DFT results

compound  symmetry  theory  volume [Å³ per atom]  experimental value
Mn2Sn  P63/mmc  r²SCAN  18  volume 15.48 Å³/atom (diffraction)
Li4CuCl5  P21/m  r²SCAN  17  -
KHF$_{2}$  #42  r²SCAN  14  KHF2 (I4/mcm): volume 13.68 Å³/atom (diffraction)
Sr$_{2}$SeCl$_{2}$  #164  GGA-PBE  32  -
scheelite-type YAsO$_{4}$  -  r²SCAN  12  YAsO4 (I41/amd): volume 12.40 Å³/atom (diffraction)
Tl$_{3}$CsF$_{4}$  #26  r²SCAN  24  -
FeAgCs$_{2}$Cl$_{6}$  #8  r2SCAN+U+rVV10  27  -
Rb2KCl3 (rubidium potassium chloride)  P-3m1  GGA-PBE  36  -